compound  symmetry  case  experiment  theory  remark  result
tantalum(V) oxide  Pmm2  +1% uniaxial strain along [001], other dimensions held  -  r2SCAN  -  hole mass (harmonic mean over directions) 1.827 m_e; energy relative to the unstrained cell 1.527 meV/atom; uniaxial stress, positive in tension 4.330 GPa
O7 Sb1 V1 Y2  Imma  -  -  PBE+U  -  lattice constant a 7.260 Å; lattice constant b 7.379 Å; lattice constant c 10.30 Å
BaPbSn2O6  Amm2  -0.5% biaxial strain in the (001) plane  -  PBE  doubtful  hole mass (harmonic mean over directions) 1.401 m_e
Rh1 Ti1  P-6m2  -  Rh1 Ti1 (phase not stated): formation enthalpy = -143 kJ/mol (calorimetry at 1400 K, high-temperature mixing calorimetry)  LAK  doubtful: it relaxed to a cell whose proportions differ from the given one's by over 8%  energy of formation -0.46 eV/atom
Na4RuIrO6  C2  at 4 GPa  -  vdW-DF-cx  -  largest spin moment on one atom 1.432 μB
ordered AlAs0.75Sb0.25  R3m  +1.2% biaxial strain in the (10-10) plane  -  LDA  doubtful  mean electron mass 0.09 m_e
Hg3In2S6  P3m1  +3% uniaxial strain along [11-20]  -  vdW-DF2  -  volume 28.6 Å³/atom
ordered W0.5Mo0.5O3  Fm-3m  +2% biaxial strain in the (001) plane  -  PBEsol  -  volume 14.2 Å³/atom
Ni7 Si4  P-6m2  +1.5% biaxial strain in the (0001) plane  -  PBEsol  -  strain normal to the (0001) plane -0.841 %
orthorhombic tin(II) selenide  Pnma  -2.4% biaxial strain in the (100) plane  unstrained SnSe (orthorhombic (GeS-type, Pnma)): smallest direct gap = 1.07 eV (single crystal, 20 K, photoreflectance)  PW91  -  theoretical smallest direct gap 0.495 eV
C5 Nb1 Ta3 W1  Imm2  -  -  PBEsol  -  density 13.49 g/cm³; mean distance to the nearest neighbour 2.204 Å; lattice constant a 3.128 Å; lattice constant b 4.419 Å; lattice constant c 15.66 Å; mean distance from the Nb site to its 6 nearest neighbours 2.225 Å
N5 Ti3 V2  R-3m  at 10 GPa  -  TPSS  doubtful  density of states within about 0.2 eV of the Fermi level 0.479 states/eV per atom
F6 Li1 Sr1 V1  P-31c  -  a = 5.202, c = 10.39 Å (LiCaAlF6 type)  PBE+U  -  lattice constant a 5.304 Å; lattice constant c 10.55 Å
Ba2 O6 Sc1 Ta1  P4/mmm  -  Ba2 O6 Sc1 Ta1 (Fm-3m): band gap = 4.66 eV (powder, diffuse reflectance)  HSE06  -  theoretical smallest direct gap 2.531 eV
hcp Co  P63/mmc  -  ordered moment = 1.71 μB (powder, for Co)  WC  -  density of states within about 0.2 eV of the Fermi level 0.824 states/eV per atom; spin polarisation near the Fermi level -62.98 %; largest spin moment on one atom 1.593 μB
Ga1 In2 N3  I-4m2  -  -  PBE+D3(BJ)  -  shear modulus (Hill average) 61.57 GPa; Young's modulus (Hill average) 161.2 GPa; elastic constant C11 242.6 GPa; elastic constant C12 60.65 GPa; elastic constant C13 117.7 GPa; elastic constant C33 192.3 GPa
Fe2 O1 S2 Sr1  Pmmn  -  -  LDA  -  net moment 1.06 μB/atom
O6 Ti1 V3  R3  +0.5% biaxial strain in the (0001) plane  -  r2SCAN  -  net moment 0.15 μB/atom
beta-tin germanium  I41/amd  -  Ge (Fd-3m): volume = 22.64 Å³/atom (298 K, diffraction)  GFN1-xTB (tight binding)  -  volume 19.2 Å³/atom
Al2 C1 S1  R3m  -3.6% biaxial strain in the (0001) plane  -  PBE  -  theoretical smallest direct gap 1.643 eV
Al2 Mg1 O6 Ti1  P4/mmm  -  -  r2SCAN  -  volume 9.3 Å³/atom
indium gallium zinc oxide  R3m  -0.75% biaxial strain in the (0001) plane  -  r2SCAN  doubtful  hole mass (harmonic mean over directions) 1.201 m_e
Ga1 In3 Se3 Te1  P3m1  -1.2% biaxial strain in the (0001) plane  -  PBE+D3(BJ)  -  volume 28.9 Å³/atom
H2 N1 Na1  P42/ncm  -  -  PBE+D3(BJ)  -  mean electron mass 0.38 m_e
yttrium monoaluminate  R-3  +0.5% biaxial strain in the (0001) plane  -  PET-OMAD-S (machine-learned potential)  -  energy relative to the unstrained cell 0.744 meV/atom; mean in-plane stress, positive in tension 2.087 GPa
chalcopyrite MgSiP2  I-42d  -  volume = 20.65 Å³/atom (diffraction)  LDA  -  volume 20.4 Å³/atom
GaSc7N8  Pmm2  -  -  SevenNet-0 (machine-learned potential)  -  energy of formation -1.51 eV/atom
As1 P1 Sn1 Zn1  Pmm2  -  -  PBE  -  volume 24.6 Å³/atom
ordered W0.5Mo0.5S2  Pm  -1% biaxial strain in the (001) plane  unstrained W0.5Mo0.5S2 (alloy, P63/mmc): band gap = 1.4 eV (photoluminescence at ambient conditions)  LDA  -  theoretical band gap 0.82 eV
ordered In0.5Ga0.5Sb  P3m1  +1% biaxial strain in the (0001) plane  -  PET-OMat-S+D3(BJ) (machine-learned potential)  without LO-TO splitting  top optical phonon 198 cm-1
Al1 As2 In3 Sb2  C2  -  -  MACE-MPA-0+D3(BJ) (machine-learned potential)  -  volume 29.9 Å³/atom
GeSiO4  Ima2  at 3 GPa  -  HSE06@PBE  -  theoretical band gap 5.94 eV